Simulation summary

Within DFT (PBE), NaCl-type aluminium arsenide ((001)-plane biaxial strain: +1.5%) is found to have a volume per atom of 19 Å³/atom. As measured, unstrained AlAs (F-43m) has a volume of 22.67 Å³/atom (diffraction).
Within DFT-LDA, As2 Cd3 I2 Mn1 (P3m1, #156) (ferromagnetic) is found to have a maximum atom-resolved spin moment of 3.895 μB.
Within DFT (PBEsol), manganese(III) orthophosphate (Cmcm, #63) ((001)-plane biaxial strain: +2%) (remark: doubtful: it includes the strain energy of another functional's geometry) is found to have a strain energy per atom of 13.14 meV per atom.
Within DFT (PBEsol), O8 Pb3 Ta2 (C2, #5) is found to have a theoretical minimum vertical band gap of 3.021 eV.
Within SevenNet-l3i5 (machine-learned potential), Li1 S2 Sc1 (P3m1, #156) is found to have a volume per atom of 23 Å³/atom.
zinc-blende Sn0.5Ge0.5 was studied in DFT (PBE), where its volume per atom equals 30 Å³/atom.
Al3 As1 P2 (Imm2, #44) (+2.4% biaxial strain parallel to (001), zero out-of-plane strain) was studied in HSE06@PBE, where its theoretical minimum vertical band gap equals 2.349 eV.
Within LAK, O6 Pb1 Sr1 Ti2 (P4/mmm, #123) (pressure: 3 GPa) is found to have a volume per atom of 12 Å³/atom.
Ag1 Cs2 F6 Na1 (Fm-3m, #225) was studied in PET-MAD-S 1.6 (machine-learned potential) (remark: without LO-TO splitting), where its highest optical phonon frequency at Γ equals 407 cm^-1.
Within DFT-LDA, sodium metaantimonate (P4/mbm, #127) (pressure: 8 GPa) is found to have a unit cell dimension a of 5.270 angstrom, a unit cell dimension c of 3.882 angstrom, a theoretical density of 5.937 g/cm^3, an average nearest-neighbor distance ⟨d_NN⟩ of 2.022 angstrom and a mean Sb-site bond distance (CN = 6) of 1.940 angstrom. When NaSbO3 (R-3) at ambient pressure is measured, the density is 4.8 g/cm³ (powder, commercial grade, about 95% pure).
Si5 Sn7 (P3m1, #156) (pressure: 0.5 GPa) was studied in PBE+D2, where its density of electronic states g(E) within roughly 0.4 eV on either side of the Fermi level equals 0.194 states/eV per atom.
Within SCAN, Cd3 Hg1 S3 Se1 (P3m1, #156) (remark: doubtful: it includes the strain energy of another functional's geometry) is found to have an E_f of -0.6 eV/atom.
Within DFT (PBE), Li1 Na1 Nb1 O6 Ta1 (C2, #5) is found to have an E_f of -2.6 eV/atom.
Within DFT (PBEsol), La2CdSnO6 (P21/c) (+3.6% shear strain between [100] and [010]) is found to have a strain energy per atom of 2.988 meV per atom and a shear component of the stress tensor of 1.893 GPa.
Within GW (G0W0 from PBE), Hf1 O4 Sn1 (Cmmm, #65) ((100)-plane biaxial strain: -0.8%) is found to have a theoretical minimum vertical band gap of 3.800 eV.
C1 Ge5 Si5 Zr1 (Cm, #8) was studied in PET-OMAD-S (machine-learned potential) (remark: without LO-TO splitting), where its highest optical phonon frequency at Γ equals 713 cm^-1.
Mo3 Re1 S8 (P-6m2, #187) was studied in PBE+D3(BJ), where its E_f equals -0.9 eV/atom.
titanium orthosilicate (Cmmm, #65) ((001)-plane biaxial strain: -1%) was studied in HSE06 hybrid DFT, where its theoretical band gap E_g equals 2.6 eV.
Within DFT (PBE), chromium(III) nitride (P-6m2, #187) ((11-20)-plane biaxial strain: +1.2%) is found to have a density of electronic states g(E) within roughly 0.2 eV on either side of the Fermi level of 0.716 states/eV per atom, an average Fermi velocity of 3.262 10⁵ m/s, a strain energy per atom of 5.683 meV per atom and an average in-plane stress (σ_xx + σ_yy)/2 (tensile > 0) of 10.07 GPa.
Al1 Ga3 In3 P7 (R3m, #160) was studied in DFT (PBE), where its theoretical density equals 4.078 g/cm^3, its average nearest-neighbor distance ⟨d_NN⟩ equals 2.421 angstrom, its unit cell dimension a equals 4.029 angstrom, its unit cell dimension c equals 69.30 angstrom and its mean P-site bond distance (CN = 4) equals 2.471 angstrom.
ordered MnS0.5Se0.5 (R-3m, #166) (+4.5% biaxial strain parallel to (0001), zero out-of-plane strain) was studied in DFT (PBEsol) (remark: without LO-TO splitting), where its highest optical phonon frequency at Γ equals 220 cm^-1.
Ni1 O5 Zr2 (Cmcm, #63) was studied in PBE+U, where its volume per atom equals 14 Å³/atom.
Y2GaAlN4 (P2/m) was studied in MACE-MPA-0+D3(BJ) (machine-learned potential), where its volume per atom equals 12 Å³/atom.
Ni2 S1 Sc2 Sn1 (R3m, #160) ((0001)-plane biaxial strain: +2%) was studied in PET-OMat-S (machine-learned potential), where its strain energy per atom equals 8.211 meV per atom and its average in-plane stress (σ_xx + σ_yy)/2 (tensile > 0) equals 3.552 GPa.
A two-dimensional structure of diantimony trisulfide was studied in HSE06@PBE, where its theoretical minimum vertical band gap equals 1.965 eV.
Within PET-MAD-S 1.6 (machine-learned potential), Pb1 S6 Zn1 Zr2 (Pmm2, #25) is found to have a volume per atom of 27 Å³/atom.
Au2 Tl1 Y1 (Fm-3m, #225) (pressure: 1 GPa) was studied in revTPSS, where its density of electronic states g(E) within roughly 0.2 eV on either side of the Fermi level equals 0.426 states/eV per atom and its average Fermi velocity equals 8.668 10⁵ m/s.
tetragonal lead(II) titanate (P4mm, #99) ((001)-plane biaxial strain: -1.5%) was studied in r2SCANh, where its theoretical band gap E_g equals 2.8 eV.
Co3 Ge1 Pd1 Si3 (R3, #146) ((0001)-plane biaxial strain: +1%) was studied in DFT (PBEsol), where its density of electronic states g(E) within roughly 0.2 eV on either side of the Fermi level equals 0.441 states/eV per atom.
molybdenum mononitride (P6_3mc, #186) was studied in vdW-DF, where its volume per atom equals 12 Å³/atom.
Cd1 Mn1 Te2 (P-3m1, #164) was studied in r2SCAN meta-GGA (remark: doubtful: it includes the strain energy of another functional's geometry), where its E_f equals -0.4 eV/atom.
Cd1 O2 Sn1 (P4/nmm, #129) was studied in r2SCAN+rVV10, where its theoretical band gap E_g equals 1.0 eV.